Calculated properties

DFT-PBE run on PtPdSi₂ [P2₁/m, monoclinic] finished: density = 9.753 g/cc, mean nearest-neighbor separation = 2.448 Å, length of lattice vector a = 5.635 Å, lattice parameter b = 3.580 Å, unit-cell parameter c = 6.038 Å, conventional-cell β = 90.12 degrees
r2SCAN+D3(BJ)-ATM+SOC run on AlB₅N₆ [P3m1, trigonal] finished: average DOS within approximately ±0.4 eV of the Fermi level = 0.105 states/eV per atom
DFT-HSE06 run on ordered Hf₀.₅Ti₀.₅O₂ [P4̄m2, tetragonal], at the lattice parameters of HfZrO₄ finished: calculated minimum direct band gap = 3.717 eV
AM05 run on BiGaInAg₉ [P3m1, trigonal] finished: average DOS within approximately ±0.4 eV of the Fermi level = 0.315 states/eV per atom
DFT-PBEsol run on MoCrTi₄N₆ [C2/m, monoclinic], [100] axis strained uniaxially by +3.6% finished: length of lattice vector a = 5.328 Å, lattice parameter b = 8.817 Å, unit-cell parameter c = 5.095 Å, density = 6.248 g/cc, mean nearest-neighbor separation = 2.079 Å, shortest Mo–neighbor distance in the first coordination shell = 2.143 Å
DFT-PBEsol run on ordered W₀.₅Mo₀.₅Ge₀.₅Si₁.₅ [Cm, monoclinic], ε_biax = +2% in the (001) plane finished: average DOS within approximately ±0.2 eV of the Fermi level = 0.139 states/eV per atom, E(ε) − E(0) = 16.18 meV per atom, direction-averaged in-plane stress σip (positive for tension) = 9.120 GPa
DFT-PBE run on FeMg₃B₈ [Cmmm, orthorhombic], ε_biax = +1.5% in the (001) plane finished: distance from B to its farthest first-shell neighbor = 1.808 Å, εzz (z normal to the (001) plane) = -0.354 %
r2SCAN+rVV10 run on TiGe3O8 [C2/m], +2% biaxial strain in the (010) plane finished: electron band mass = 1.28 m_e
DFT-PBE run on ZnHgCd₄Se₆ [Cm, monoclinic], at a pressure of 4 GPa finished: calculated minimum direct band gap = 0.380 eV
optB88-vdW run on ordered ScSbS₁.₅Se₁.₅ [R3m, rhombohedral], at a pressure of 1 GPa finished: mean atomic volume = 24.1 A^3/atom
DFT-PBE run on CoMnNa₂As₂ [P4̄m2, tetragonal], ε_biax = +1.6% in the (110) plane (remark: doubtful) finished: magnetic moment per atom = 0.26 μB/atom
PET-OMAD-S (machine-learned potential) run on Cu3TaSe4 [P-43m] finished: mean atomic volume = 21.9 A^3/atom
PET-MAD-S 1.6 (machine-learned potential) run on MgPbPAs [R3m] finished: formation energy from the elements = -0.17 eV atom⁻¹
DFT-PBEsol run on SrMn2As2 [P-3m1], -2% biaxial strain in the (0001) plane (remark: not the ground state) finished: length of lattice vector a = 3.883 Å, unit-cell parameter c = 7.357 Å, density = 6.005 g/cc, mean nearest-neighbor separation = 2.512 Å, shortest Mn–neighbor distance in the first coordination shell = 2.375 Å, distance from Mn to its farthest first-shell neighbor = 2.387 Å; vs experiment: SrMn2As2 (trigonal, corrugated honeycomb Mn layers, P-3m1): a = 4.29, c = 7.24 Å (single crystal, 5 K, single-crystal neutron diffraction)
DFT-PBEsol run on Ga₃P₂N [Cc, monoclinic] finished: calculated minimum direct band gap = 1.073 eV
DFT-PBEsol run on Al₆NiCoRu₄ [Cmmm, orthorhombic], biaxially strained by +2% in the (001) plane, cell otherwise fixed finished: magnetic moment per atom = 0.04 μB/atom
PBE+U run on VCr₂Sr₅O₁₀ [I4mm, tetragonal] finished: length of lattice vector a = 5.411 Å, unit-cell parameter c = 17.64 Å
DFT-PBEsol run on BaCoFeAs2 [I-4m2] finished: mean atomic volume = 19.0 A^3/atom
PBE+D3(BJ) run on antimony selenide [Pnma, orthorhombic], ε_biax = +0.75% in the (100) plane finished: harmonic average of the effective mass of holes over crystal directions = 0.429 m_e, E(ε) − E(0) = 0.717 meV per atom, direction-averaged in-plane stress σip (positive for tension) = 0.603 GPa
DFT-PBE run on ordered Sn₀.₁₂₅Si₀.₈₇₅C [R3m, rhombohedral], ε_biax = -0.5% in the (0001) plane finished: electron band mass = 0.45 m_e
DFT-PBE run on Ti4Mo2CN [P-3m1], at 8 GPa finished: length of lattice vector a = 2.901 Å, unit-cell parameter c = 14.10 Å, density = 6.615 g/cc, mean nearest-neighbor separation = 2.263 Å, shortest N–neighbor distance in the first coordination shell = 2.061 Å, distance from N to its farthest first-shell neighbor = 2.061 Å
DFT-PBEsol run on SrAl2TiO6 [R32] finished: formation energy from the elements = -2.91 eV atom⁻¹
DFT-PBEsol run on Zn₆AuNi₅ [Pmmm, orthorhombic] finished: length of lattice vector a = 3.383 Å, lattice parameter b = 5.351 Å, unit-cell parameter c = 8.031 Å, density = 10.08 g/cc, mean nearest-neighbor separation = 2.509 Å, shortest Zn–neighbor distance in the first coordination shell = 2.478 Å
DFT-PBE run on CuMgPCl [Pmm2, orthorhombic], [100] axis strained uniaxially by -1.5% finished: distance from P to its farthest first-shell neighbor = 2.500 Å, mean strain normal to the load axis = 0.188 %